r2SCAN+rVV10 gives PtMoSe4 [C2/m] a unit-cell parameter a of 12.81 Å, a b-axis length of 3.534 Å, a c of 6.495 Å, a density of 7.848 g/cc, an average distance from each atom to its closest neighbor of 2.533 Å and a lattice parameter β (conventional cell) of 119.2 °. r2SCAN gives CrMoO6 [P4/mmm] a unit-cell parameter a of 3.716 Å, a c of 7.370 Å, a density of 3.981 g/cc and an average distance from each atom to its closest neighbor of 1.833 Å. r2SCAN+D3(BJ) predicts that NbSnPtSe6 [R3] (under 1 GPa pressure) has a unit-cell parameter a of 6.519 Å, a c of 17.27 Å, a density of 6.902 g/cc, an average distance from each atom to its closest neighbor of 2.534 Å and a ⟨dNN⟩ (Nb site, 6-fold coordination) of 2.603 Å. r2SCAN predicts that MgSc2N [P6_3/mmc] (under biaxial strain of -1.5% in the (0001) plane) has a unit-cell parameter a of 3.189 Å, a c of 15.84 Å, a density of 3.052 g/cc, an average distance from each atom to its closest neighbor of 2.457 Å, a shortest Mg–neighbor distance in the first coordination shell of 3.189 Å and a longest center-to-vertex distance in the Mg coordination polyhedron of 3.295 Å. r2SCAN gives TaNb10 [C2/m] (at 5 GPa) a unit-cell parameter a of 16.68 Å, a b-axis length of 3.268 Å, a c of 7.314 Å, a density of 9.576 g/cc, an average distance from each atom to its closest neighbor of 2.824 Å and a shortest Nb–neighbor distance in the first coordination shell of 2.817 Å. r2SCAN predicts that BaLuCuFeO5 [P4mm] (remark: not the ground state) has a unit-cell parameter a of 3.849 Å, a c of 7.718 Å, a density of 7.432 g/cc and an average distance from each atom to its closest neighbor of 2.062 Å. Experimentally, it has a = 3.857, c = 7.646 Å (powder XRD). r2SCAN predicts that MgAg2TeSe4 [Imma] (under biaxial strain of +0.5% in the (010) plane) has a unit-cell parameter a of 7.959 Å, a b-axis length of 7.982 Å, a c of 11.33 Å, a density of 6.309 g/cc, an average distance from each atom to its closest neighbor of 2.786 Å and a shortest Se–neighbor distance in the first coordination shell of 2.754 Å. r2SCAN gives AlGa3AsSb3 [P3m1] (under biaxial strain of +2% in the (0001) plane) a unit-cell parameter a of 4.340 Å, a c of 13.94 Å, a density of 4.938 g/cc, an average distance from each atom to its closest neighbor of 2.610 Å, a shortest Sb–neighbor distance in the first coordination shell of 2.660 Å and a longest center-to-vertex distance in the Sb coordination polyhedron of 2.683 Å. HSE06 gives Ga2F3 [C2/m] (under 4 GPa pressure) a unit-cell parameter a of 13.98 Å, a b-axis length of 3.958 Å, a c of 5.126 Å, a density of 4.756 g/cc, an average distance from each atom to its closest neighbor of 2.022 Å and a shortest F–neighbor distance in the first coordination shell of 1.925 Å. HSE06+D3 gives C6F4I2 [P2_1/c] a unit-cell parameter a of 8.140 Å, a b-axis length of 6.058 Å, a c of 9.288 Å, a density of 2.970 g/cc, an average distance from each atom to its closest neighbor of 1.466 Å and a lattice parameter β (conventional cell) of 101.1 °. As measured, it has a = 6.219, b = 11.617, c = 5.788 Å (180 K, X-ray diffraction, on the paper's own axes). HSE06 gives BaOsF6 [R-3m] (at 2.5 GPa) a unit-cell parameter a of 7.467 Å, a c of 7.186 Å, a density of 6.338 g/cc, an average distance from each atom to its closest neighbor of 2.039 Å, a shortest Ba–neighbor distance in the first coordination shell of 2.768 Å and a longest center-to-vertex distance in the Ba coordination polyhedron of 2.877 Å. PBEsol gives Ti4RuCo4Ni [P4/mmm] a unit-cell parameter a of 2.996 Å, a c of 13.81 Å, a density of 7.864 g/cc and an average distance from each atom to its closest neighbor of 2.501 Å. HSE06 gives BeMg2SeTe2 [Imm2] (under biaxial strain of +2.4% in the (010) plane) a unit-cell parameter a of 4.266 Å, a b-axis length of 12.70 Å, a c of 6.200 Å, a density of 3.874 g/cc, an average distance from each atom to its closest neighbor of 2.494 Å and a shortest Te–neighbor distance in the first coordination shell of 2.443 Å. HSE06 gives Pb4Mg2Se5Te [P-3m1] (under biaxial strain of +1.2% in the (11-20) plane) a unit-cell parameter a of 4.272 Å, a c of 21.27 Å, a density of 6.993 g/cc, an average distance from each atom to its closest neighbor of 2.974 Å, a shortest Se–neighbor distance in the first coordination shell of 2.816 Å and a longest center-to-vertex distance in the Se coordination polyhedron of 3.108 Å. HSE06+D3 predicts that CO2 [P4_2/mnm] (remark: doubtful: two programs disagree under rVV10) has a unit-cell parameter a of 4.339 Å. r2SCAN predicts that In3Al3As4P2 [Cm] (under 2 GPa pressure) has a unit-cell parameter a of 15.13 Å, a b-axis length of 4.066 Å, a c of 9.721 Å, a density of 4.545 g/cc, an average distance from each atom to its closest neighbor of 2.439 Å and a shortest In–neighbor distance in the first coordination shell of 2.516 Å.